Simulation summary

Crystal & Symmetry & Case & experiment & Functional & Remark & Result \\
\hline
TaPdGe & P4/nmm & - & - & PET-OMAD-S (machine-learned potential) & - & lowest optical phonon at the zone centre (negative if imaginary) 76.24 cm⁻¹ \\
ScSbSeTe2 & - & sheet & - & PBE & - & lattice constant a 4.139 Å; mean distance to the nearest neighbour 2.908 Å; height between the outermost atoms 6.894 Å; shortest distance from Sb to its first shell of neighbours 2.966 Å; longest distance from Sb to its first shell of neighbours 3.072 Å \\
ordered Sc0.125Al0.875N & Pm & - & - & PET-OMAD-S+D3(BJ) (machine-learned potential) & - & volume 10.7 Å³/atom \\
Ru2Cu3 intermetallic & R-3m & - & - & PBEsol & - & volume 12.5 Å³/atom \\
AgAsO2 & C2/m & - & - & PBEsol & - & density 5.938 g/cm³; mean distance to the nearest neighbour 1.911 Å; lattice constant a 12.43 Å; lattice constant b 3.058 Å; lattice constant c 6.353 Å; β of the conventional cell 95.50 ° \\
ordered Hf0.5Zr0.5O2 & P-4m2 & -1.6% uniaxial strain along [001] & - & PBE & - & energy relative to the unstrained cell 2.715 meV/atom; uniaxial stress, positive in tension -4.475 GPa \\
Hg3Cd2ZnS3Te3 & Cm & -0.5% biaxial strain in the (001) plane & - & PBE0 & - & calculated band gap 0.79 eV \\
V2MoReS8 & - & sheet, +4.5% uniaxial strain in its plane, at right angles to a shortest lattice vector & - & PBEsol & - & density of states within about 0.2 eV of the Fermi level 0.315 states/eV per atom \\
alpha-NiS & P63/mmc & +1.2% shear strain between [11-20] and [1-100] & - & PBE & - & mean distance to the nearest neighbour 2.368 Å; shortest distance from S to its first shell of neighbours 2.368 Å; longest distance from S to its first shell of neighbours 2.387 Å \\
Ti2Sn2S5Se3 & Pm & -0.8% uniaxial strain along [100] & - & rev-vdW-DF2 & - & density of states within about 0.4 eV of the Fermi level 0.300 states/eV per atom; energy relative to the unstrained cell 0.460 meV/atom; uniaxial stress, positive in tension -0.766 GPa \\
ordered Cd0.4Zn0.6S & R3m & -3% biaxial strain in the (11-20) plane & - & WC & - & mean electron effective mass 0.16 m_e \\
Mg3CdZn2O6 (magnesium cadmium zinc oxide) & Cm & -1.2% biaxial strain in the (001) plane & - & PBEsol+U & doubtful: it includes the strain energy of another functional's geometry & energy relative to the unstrained cell -0.109 meV/atom \\
CoNiSi4 & P4/mmm & -2.25% uniaxial strain along [100] & - & MACE-MPA-0 (machine-learned potential) & - & volume 13.1 Å³/atom \\
hexagonal La2O3 & - & - & La2O3 (C-form, Ia-3): optical gap = 5.6 eV (film, onset of strong absorption, UV absorption edge) & GW (G0W0 from PBE) & - & calculated smallest direct gap 5.335 eV \\
Tl5RbCl5Br & Pmmm & -2.4% biaxial strain in the (001) plane, other dimensions held & - & PBE & - & mean distance to the nearest neighbour 3.223 Å; shortest distance from Rb to its first shell of neighbours 3.239 Å; longest distance from Rb to its first shell of neighbours 3.300 Å \\
beta-Si3N4 & - & -2.4% biaxial strain in the (0001) plane & unstrained Si3N4 (P63/m): highest zone-centre phonon = 1047 cm⁻¹ (Raman) & MACE-MPA-0+D3(BJ) (machine-learned potential) & without LO-TO splitting & highest zone-center phonon frequency 1060 cm-1 \\
PbSi3Ge4 & P3m1 & - & - & PET-OMat-S (machine-learned potential) & - & elastic constant C44 28.32 GPa \\
PtPdTe4 & P21/c & - & - & AM05 & doubtful: it includes the strain energy of another functional's geometry & formation energy -0.26 eV/atom \\
Mg2CuTi intermetallic & P4/mmm & at 16 GPa & - & PBEsol & - & lattice constant a 3.753 Å; lattice constant c 4.103 Å; density 4.599 g/cm³; mean distance to the nearest neighbour 2.654 Å; mean distance from the Mg site to its 12 nearest neighbours 2.738 Å \\
MoRuGe2 (molybdenum ruthenium germanide) & P21 & - & - & r2SCAN & - & density of states within about 0.2 eV of the Fermi level 0.626 states/eV per atom \\
Ge2SiN4 & Cc & +1.12% shear strain between [010] and [001] & - & r2SCAN & - & calculated smallest direct gap 3.266 eV \\
ordered K0.5Li0.5HS & P-4m2 & at 4 GPa & - & r2SCAN & - & mean electron effective mass 0.44 m_e \\
GeSi5N8 & I-4 & +4.5% biaxial strain in the (100) plane & - & optB88-vdW & doubtful & hole mass (harmonic mean over directions) 1.391 m_e \\
CdIn2SnO6 (cadmium indium tin oxide) & P-6m2 & - & - & PBE+D3(BJ) & - & density 6.552 g/cm³; mean distance to the nearest neighbour 2.092 Å; lattice constant a 3.589 Å; lattice constant c 12.65 Å; mean distance from the Sn site to its 2 nearest neighbours 1.998 Å \\
Al4PAsSb2 & R3m & - & - & PBEsol & - & volume 25.3 Å³/atom \\
thortveitite-type Mg2P2O7 & - & -1.6% biaxial strain in the (001) plane & - & PBE+D3(BJ) & - & calculated smallest direct gap 5.814 eV \\
ZrMoN2 & P-3m1 & - & - & PBEsol & - & density of states within about 0.2 eV of the Fermi level 0.324 states/eV per atom; mean Fermi velocity 3.641 10⁵ m/s \\
NbV intermetallic & Cmmm & - & - & vdW-DF-cx & - & density of states within about 0.2 eV of the Fermi level 1.549 states/eV per atom; mean Fermi velocity 4.110 10⁵ m/s \\
InSb (indium antimonide) & - & - & bulk modulus = 46.9 GPa (298 K, adiabatic) & PET-OMAD-S (machine-learned potential) & - & bulk modulus 49 GPa \\
zinc-blende ScN & F-43m & - & ScN (rock salt, Fm-3m): band gap = 1.2 eV (ARPES) & HSE06 & - & calculated band gap 3.60 eV \\
ordered Ge0.25Si0.75O2 & C2 & +1.6% biaxial strain in the (001) plane, other dimensions held & - & HSE06@PBE & - & calculated band gap 6.69 eV \\
TiGe2O6 & C2 & - & - & r2SCAN & - & bulk modulus 24 GPa \\